First-principles data

- Ti3Se4 (space group P6_3/m, #176): DFT (r2SCAN) theoretical band gap 0.00 eV [expt.: Ti3Se4 (C2/m): band gap = 0 eV (metallic, no gap)]
- Mo8Ni (space group I4/mmm), on the lattice of V8Ni: DFT (r2SCAN) DOS near EF (about ±0.2 eV) 0.868 states/eV per atom
- CsCrAs2S7 (space group C2, #5): LDA+U (remark: not the ground state) maximum local spin moment 3.120 μB
- Rb3AlF6 (space group I4/m): DFT (PBEsol) (remark: doubtful) harmonic mean of the directional hole effective masses 7.578 m₀
- Cs2Cu2ZrTe4 (space group C222, #21), under biaxial strain of -2.25% in the (001) plane, other dimensions fixed: revM11 theoretical minimum direct band gap 6.772 eV
- Pt3Ag2Cu2 (space group I4mm, #107): SevenNet-0 (machine-learned potential) lowest q = 0 optical phonon frequency ν_opt (minus sign if imaginary) 47.96 cm⁻¹
- TiWCo9Cu (space group R3m, #160): DFT (r2SCAN) (remark: doubtful) average volume per atom 11.3 A^3/atom
- NaLi3PtO4 (space group Cm, #8), ordering with Cm symmetry, 58% of pairs unlike: DFT (PBEsol) DOS near EF (about ±0.4 eV) 0.712 states/eV per atom
- Ru6CoNi (space group Pm-3, #200): DFT (r2SCAN) reflectance R at λ = 589 nm 71.29 %, index of refraction n for 589 nm light 2.474, imaginary part of the refractive index at 589 nm 4.734, index of refraction n for 193 nm light 0.771, imaginary part of the refractive index at 193 nm 2.463
- Mg2CdZnS4 (space group P1, #1): DFT (PBEsol) (remark: doubtful: it relaxed to a cell whose proportions differ from the given one's by over 8%) average volume per atom 22.1 A^3/atom
- PbZnTe2 (space group R3m, #160), +1% equibiaxial strain in (0001): DFT (LDA) harmonic mean of the directional hole effective masses 0.283 m₀, E_strained − E_unstrained 1.029 meV/atom, average in-plane normal stress (+ tensile, − compressive) 0.484 GPa
- Mg6CuGa (space group Amm2), +0.75% shear strain between [100] and [010]: DFT (PBEsol) theoretical band gap 0.00 eV
- Zr2GaB (space group R-3m), -0.5% biaxial strain in the (11-20) plane: DFT (PBEsol) average volume per atom 17.1 A^3/atom
- InGaAl3Sb5 (space group Cm, #8), +0.8% equibiaxial strain in (001): GAM (remark: doubtful: the gap is so narrow that the bands may be inverted) harmonic mean of the directional hole effective masses 0.049 m₀
- Sc2Mn4SiGeC2 (space group Amm2, #38): DFT (r2SCAN) DOS near EF (about ±0.2 eV) 0.409 states/eV per atom, degree of spin polarisation around EF -14.24 %, maximum local spin moment 1.856 μB
- Ir3Se2Te4 (space group C2/m, #12): DFT (PBEsol) DOS near EF (about ±0.2 eV) 0.174 states/eV per atom
- NiC2N2SeS (space group Cm, #8), parallel (FM) spin order: mTASK magnetic moment per atom 0.29 μ_B/atom
- TaWIrNi5 (space group Amm2, #38): DFT (r2SCAN) DOS near EF (about ±0.2 eV) 0.632 states/eV per atom, Voigt–Reuss–Hill shear modulus 105.7 GPa, isotropic Young's modulus in the Voigt–Reuss–Hill (VRH) scheme 280.7 GPa, Hill-averaged Poisson ratio 0.328, longitudinal sound velocity vl (polycrystalline) 5.373 km s⁻¹, polycrystalline transverse sound velocity 2.721 km s⁻¹
- CuAu-ordered In0.5Ga0.5P (space group P-4m2, #115): mBJ theoretical minimum direct band gap 2.002 eV [expt.: In0.5Ga0.5P (alloy, F-43m): band gap = 1.9 eV (295 K)]
- A15 V3Pd: DFT (r2SCAN) unit-cell parameter a 4.781 angstrom, ρ_calc 7.879 g/cc, average nearest-neighbor distance 2.461 angstrom, shortest bond length from V to its first coordination sphere 2.390 angstrom, maximum distance from V to its first-shell neighbors 2.928 angstrom [expt.: a = 4.828 Å (diffraction)]
- PbCd2Te3 (space group P3m1, #156): GLLB-SC theoretical band gap 1.68 eV
- Y2HfO5 (space group Cmcm, #63), +2.4% equibiaxial strain in (001): DFT (r2SCAN) conduction-band effective mass 0.54 m₀
- RbLiTeBr4Cl2 (space group C2, #5), fixed CsLiTeBr4Cl2 cell: hybrid DFT (HSE06) (remark: doubtful) harmonic mean of the directional hole effective masses 5.212 m₀
- MnSn2 (space group I4/mcm, #140), under biaxial strain of +2.4% in the (110) plane, other dimensions fixed: DFT (r2SCAN) average nearest-neighbor distance 2.921 angstrom, shortest bond length from Sn to its first coordination sphere 2.915 angstrom, maximum distance from Sn to its first-shell neighbors 3.672 angstrom
- PbBeSTe (space group I-4m2, #119): hybrid DFT (HSE06) theoretical minimum direct band gap 1.424 eV, harmonic mean of the directional hole effective masses 0.427 m₀
- La6In2SnGe (space group F222): r²SCAN+SOC formation energy from the elements -0.67 eV atom⁻¹
- Ga7AlP4As4 (space group R3m): SevenNet-l3i5 (machine-learned potential) bulk elastic modulus 65 GPa
- Ni7Ge (space group P-6m2, #187), +1.2% equibiaxial strain in (0001): HISS (remark: doubtful: the cell isn't fully relaxed) theoretical band gap 0.00 eV
- UFe3B2 (space group P6/mmm, #191), +4.5% equibiaxial strain in (0001): PBEsol+SOC average volume per atom 10.9 A^3/atom [expt.: unstrained UFe3B2 (P6/mmm): volume = 11.04 Å³/atom (diffraction)]
- Mo4Rh3Ni3 (space group P3m1, #156): optPBE-vdW (remark: doubtful: it includes the strain energy of another functional's geometry) formation energy from the elements 0.11 eV atom⁻¹
- B4N3As (space group Amm2, #38): RPA@r²SCAN formation energy from the elements -0.29 eV atom⁻¹
- Ca4ZnPb2 (space group R-3m, #166): PET-MAD-S 1.6 (machine-learned potential) bulk elastic modulus 32 GPa